Crystal	Symmetry	System	Functional	Remark	Result	measured
Zr3CN2 (10-10) surface	P-3m1	5.6 Å thick layer	PBEsol	-	surface energy 2.97 J/m2	-
In2AlAs2Sb	P3m1	-	PBEsol	doubtful	elastic constant C44 22.49 GPa; Poisson's ratio (Hill average) 0.320; Vickers hardness (empirical estimate) 3.312 GPa; longitudinal speed of sound in a polycrystal 4.013 km/s; transverse speed of sound in a polycrystal 2.063 km/s; elastic Debye temperature 225.6 K	-
SnGeO4 (100) surface	Pmn21	4.6 Å thick layer	PBEsol+D3(BJ)	-	ionization energy 6.72 eV	-
TiNb2TaC4	P2/m	Nb_{Ta}[0] defect, 32-atom host supercell, chemical potentials taken from the elemental phases	PBE	-	formation energy 0.12 eV	-
body-centered cubic K (001) surface	-	13.0 Å thick layer	r2SCAN+rVV10	doubtful: it includes the strain energy of another functional's geometry	surface energy 0.14 J/m2	K (bcc, Im-3m): mean surface energy 0.149 J/m²
Sb2SeTe2	R3m	sheet, 2 layers	HSEsol	-	calculated band gap 0.54 eV	bulk Sb2SeTe2 (alloy, R-3m): band gap 0.38 eV (4.2 K, infrared transmission)
In2CO (11-20) surface	R3m	3.7 Å thick layer	r2SCAN	-	electron affinity 4.53 eV	-
C54 TiGe2 (100) surface	-	6.2 Å thick layer	LDA	-	work function 4.28 eV	-
Cd2ZnS2Se (11-20) surface	P3m1	6.2 Å thick layer	AM05	-	electron affinity 3.63 eV	-
HfGe2Si3N8	Cm	-	PBEsol	doubtful: the cell and its end members may not have kept one structure	energy of mixing from Ge3Si3N8 and Hf3Si3N8 in the Imm2 structure 72.82 meV/atom	-
TiSnS2Se2	P2/m	2D sheet, 1 ML	PBE+D3(BJ)	-	mean distance to the nearest neighbour 2.508 Å; height between the outermost atoms 3.216 Å; lattice constant a 3.516 Å; lattice constant b 6.407 Å	-
Al3Ni2	R-3m	-	PBEsol	-	formation energy -0.35 eV/atom	Al3Ni2 (δ, P-3m1): formation enthalpy -0.5858 eV/atom
VTiCN (11-20) surface	R3m	4.4 Å thick layer	MACE-MPA-0 (machine-learned potential)	-	surface energy 2.74 J/m2	-
ZnSnAs2	R3m	C substituting for As (next to 1 Sn and 3 Zn), 1 in 14	PBEsol	-	substitution energy 2.73 eV	-
CuSn3O4	Pmm2	-	PBE+D3(BJ)	-	density of states within about 0.4 eV of the Fermi level 0.225 states/eV per atom	-
Sn3CGe2	P3m1	V_{Ge}[0] defect (site 2 of 2), 24-atom host supercell, chemical potentials taken from the elemental phases	PET-OMAD-S (machine-learned potential)	-	formation energy 0.77 eV	-
GeSiO4 (100) surface	P-421m	6.5 Å thick layer	HSE06@PBE	-	electron affinity 5.15 eV	-
Ge-III (001) surface	-	slab thickness 3.6 Å, H-passivated	HSE06@PBE	-	electron affinity 2.71 eV	-
In3GaSe4	Pm	2D sheet, 1 ML	PBE+D3(BJ)	doubtful	hole mass (harmonic mean over directions) 7.027 m_e	-
orthorhombic MgGeN2	Pna21	(100) surface, 11.0 Å film	PBEsol	-	ionization energy 4.89 eV	-
W	-	Nb_{W} defect, 1 in every 32 substituted	PBE	-	density of states within about 0.4 eV of the Fermi level 0.447 states/eV per atom	-
ScInGe2O7	C2	-	PBEsol	-	hole mass (harmonic mean over directions) 1.506 m_e; highest zone-centre vibration of the computed cell 958.5 cm⁻¹	-
B2Te5 (100) surface	I4/m	4.0 Å thick layer	PBE	-	surface energy 0.27 J/m2	-
BaCP2	R-3m	(10-10) surface, 4.5 Å film	PBEsol	-	surface energy 0.20 J/m2	-